DFT results

Crystal  Symmetry  Case  Functional  Remark  Result  lab value
HfRuN2  P-6m2  -  GGA-PBE  without LO-TO splitting  highest-frequency Γ mode without LO–TO splitting 579 1/cm  -
matlockite-type SrFCl  P4/nmm  -1.2% biaxial strain in the (001) plane  GGA-PBEsol  -  cell length a 4.043 angstrom; unit-cell parameter c 7.008 angstrom; ρ 4.120 g/cm³; average distance from each atom to its closest neighbor 2.666 angstrom; shortest F–neighbor distance in the first coordination shell 2.469 angstrom; distance from F to its farthest first-shell neighbor 2.469 angstrom  unstrained SrFCl (P4/nmm): a = 4.126, c = 6.958 Å
CCl12Ga7  R-3  -  PET-MAD-S 1.6 (machine-learned potential)  -  bulk modulus B 34 GPa  -
MoTe2 (molybdenum telluride)  -  isolated sheet, both in-plane lattice constants changed by -0.8%  MACE-MPA-0 (machine-learned potential)  -  energy relative to the unstrained structure 1.353 meV/atom; mean in-plane 2D stress (positive = tensile) -0.754 N/m  -
L12 Rh3Ti  -  at the lattice parameters of TiPd3  LDA  -  DOS within ~0.2 eV of EF 0.916 states/eV per atom; average vF 4.054 10⁵ m/s  -
O2Ti-B  -  -  GFN1-xTB (tight binding)  -  ΔE relative to Pbcn 32.43 meV/atom  -
2H-CuGaO2  P63/mmc  -  HSE03  -  calculated band gap 2.17 eV  CuGaO2 (Pna21): band gap = 1.47 eV (powder, diffuse reflectance absorption edge)
BaTiTe3  P63/mmc  -  MS2  -  DOS within ~0.2 eV of EF 0.402 states/eV per atom  -
CaIn2  P63/mmc  -  r²SCAN  -  formation enthalpy -0.59 eV per atom  -
COPbV  P3m1  sheared by +1.5% between the [1-100] and [0001] axes  GGA-PBEsol  -  D(EF) 0.200 states/eV per atom; average vF 5.227 10⁵ m/s; energy relative to the unstrained structure 0.072 meV/atom; shear stress 0.099 GPa  -
InSn intermetallic  P63/mmc  -1% isotropic strain within the (11-20) plane  MACE-MPA-0 (machine-learned potential)  -  cell volume per atom 29.6 A^3/atom  -
GeN8Si5  Cc  sheared by +2.25% between the [001] and [010] axes  HSE06@PBE  -  calculated band gap 5.64 eV  -